First-principles data

r²SCAN+D4 predicts that C9H11O2N3S (Cc) has a modulus of rigidity of 6 GPa and an E-modulus of 16 GPa. Experimentally, WB2 (hexagonal) has a density of 12.75 g/cm³. r2SCAN predicts that hP12-WB2 (P6_3/mmc) has a D_calc of 12.45 g/cc, a decomposition energy (negative if stable) of 34 meV/atom, a crystal binding energy relative to isolated atoms of 7.12 eV atom⁻¹ and a density of states at the Fermi level of 0.25 per eV per atom. r2SCAN gives NiPdGe (P4/nmm) a modulus of rigidity of 58 GPa and an E-modulus of 157 GPa. r²SCAN, harmonic predicts that CaZn2N2 (P-3m1) has a r2SCAN frequency of the lowest optical mode at Γ (negative values denote imaginary frequencies) of 154 cm-1, a frequency of the top phonon branch at Γ at the r2SCAN level, ignoring LO-TO splitting of 463 cm-1, an ω_min at cell-doubling q-points (r2SCAN, negative if imaginary) of 93 cm-1, a r²SCAN minimum phonon frequency (negative if imaginary, otherwise set to 0) of 0 cm-1, an ω_max (r2SCAN) of 573 cm-1 and an average phonon frequency ⟨ω⟩ calculated with r2SCAN of 290 cm-1. r²SCAN+rVV10 predicts that Sc2GeN (P63/mmc) has a mean atomic volume of 15.2 A^3/atom. r2SCAN gives Sr2CoN2 (I4/mmm) a mean atomic volume of 18.6 A^3/atom. optB86b-vdW predicts that HfTe (P4/nmm) has a density of hafnium d states at EF of 1 per eV per Hf atom. r2SCAN gives ScGaO3 (P6_3/mmc) a mean atomic volume of 11.0 A^3/atom. When Y3GaS6 (Cmc21) is measured, the band gap is 2.88 eV (powder, optical absorption edge). HSE06 predicts that Y3GaS6 (Cmc2_1) has a computed E_gap of 3.09 eV. spin-polarised G0W0 from HSE06 predicts that Ba2CuF6 (Cmce) has a separation between the conduction band edge and the lowest unoccupied d level in G₀W₀ starting from HSE06 of 0.00 eV. r2SCAN gives pyrochlore Ca2Ru2O7 a K0 of 168 GPa. r2SCAN predicts that the (20-25) surface of Nb3N2 (R-3c) has a surface formation energy of 2.65 J/m^2. r2SCAN predicts that Y6In3O (Cmc2_1) has a modulus of rigidity of 25 GPa and an E-modulus of 65 GPa. r2SCAN predicts that the (151) surface of Ti3CuGa2 (Cmmm) has a surface formation energy of 1.83 J/m^2. r²SCAN+U gives Ca3Bi2Te6 (R-3m) a D_calc of 5.71 g/cc and a decomposition energy (negative if stable) of 15 meV/atom. r2SCAN gives the (113) surface of Fe3Pt4Al (P4/mmm) a surface formation energy of 1.87 J/m^2. HSE06 gives Si2ON2 (Cmc21) a computed minimum direct energy gap of 6.60 eV. r²SCAN+U+rVV10 predicts that V3MoO6 (R3) has a largest local moment of 1.59 μB, a spontaneous magnetization of 0.00 T and a lowest energy among non-FM spin configurations, referenced to FM of -67 meV per magnetic atom. r2SCAN predicts that Mg(OH)F (Pnma) has a ΔEf of -2.62 eV atom⁻¹. r²SCAN+DMFT at 600 K with a fixed double counting, paramagnetic predicts that WFe2 (I4/mmm) (double counting: fixed, bands: r2scan, kelvin: 600) has a DMFT spectral gap in the paramagnetic state of 0.0 eV, a maximum single-axis long-lived local moment of the paramagnetic phase from DMFT of 1.32 μB and a maximum DMFT instantaneous local moment √⟨m_z²⟩ of 2.06 μB. r2SCAN predicts that the (110) surface of RbAg3Te2 (C2/m) has a surface formation energy of 0.29 J/m^2. HSE06 predicts that Ca2ZrTiGe2O10 (P-1) has a computed E_gap of 4.93 eV. r2SCAN predicts that the (20-1) surface of V8MoTc2 (C2/m) has a surface formation energy of 3.13 J/m^2. r2SCAN gives Sr2GaNbO6 (I4/m) a ΔEf of -2.98 eV atom⁻¹.